Compound, Symmetry, Functional, Electronic contribution to the relative permittivity at the HSE06 level, experimental value
KCrO3F, P1, "HSE06, on the structure from r2SCAN", 2.46, -
cubic ordered In₀.₇₅Al₀.₂₅As, "P4̄3m, No. 215", "HSE06, on the structure from r2SCAN+rVV10", 10.39, -
cubic Sc₄C₃, "I4̄3d, No. 220", "HSE06, on the structure from r2SCAN", 13.61, -
MgZn3O4, Cm, "HSE06, on the structure from r2SCAN", 3.47, -
FeSi-type OsSi, "P2₁3, No. 198", "HSE06, on the structure from r2SCAN", 17.07, -
tetragonal Ag₂HgSiSe₄, "I4̄, No. 82", "HSE06, on the structure from r2SCAN", 7.35, -
rhombohedral MgSb₂Te₄, "R3̄m, No. 166", "HSE06, on the structure from r2SCAN+rVV10", 19.05, -
cubic KNbO₃, -, "HSE06, on the structure from B3LYP", 5.24, electronic permittivity 4.69
orthorhombic ordered InAs₀.₂₅P₀.₇₅, "Amm2, No. 38", "HSE06, on the structure from B3LYP", 10.25, -
orthorhombic CaTiO₃, -, "HSE06, on the structure from r2SCAN+rVV10", 5.01, "electronic permittivity 5.7 (single crystal, infrared reflectivity fit)"
chalcopyrite CdSiAs2, I-42d, "HSE06, on the structure from r2SCANh", 10.58, electronic permittivity 11.6 (in the basal plane)
double perovskite NiMnIn₂O₆, -, "HSE06, on the structure from r2SCAN+U", 5.72, -
skippenite (Bi2TeSe2), R-3m, "HSE06, on the structure from r2SCAN+rVV10", 17.92, -
Sr2CaWO6, P21/c, "HSE06, on the structure from r2SCAN", 3.78, -
rhombohedral Lu₆WO₁₂, "R3̄, No. 148", "HSE06, on the structure from r2SCAN+rVV10", 4.08, -
tetragonal GaTiTaO₆, "P4₂nm, No. 102", "HSE06, on the structure from r2SCAN", 4.97, -
monoclinic CuMnInSe₃, "Cm, No. 8", "HSE06, on the structure from r2SCAN+rVV10", 6.99, -
tetragonal CdGa₂Se₄, "I4/m, No. 87", "HSE06, on the structure from r2SCAN+rVV10", 6.49, CdGa2Se4 (I-4): electronic permittivity 6.2 (along c)
Y₃In₂Ga₃O₁₂ garnet, -, "HSE06, on the structure from r2SCAN", 3.69, -
orthorhombic LaScO₃, "Pnma, No. 62", "HSE06, on the structure from r2SCAN", 4.30, -
monoclinic LaYO₂(O₂), "Cm, No. 8", "HSE06, on the structure from r2SCAN", 3.77, -
tetragonal ordered Ba₀.₂₅Sr₀.₇₅TiO₃, "I4mm, No. 107", "HSE06, on the structure from r2SCANh", 4.98, -
orthorhombic LiHgI₃, "Cmc2₁, No. 36", "HSE06, on the structure from r2SCAN+rVV10", 4.56, -
K2PaF7, C2/c, "HSE06, on the structure from r2SCAN", 2.27, -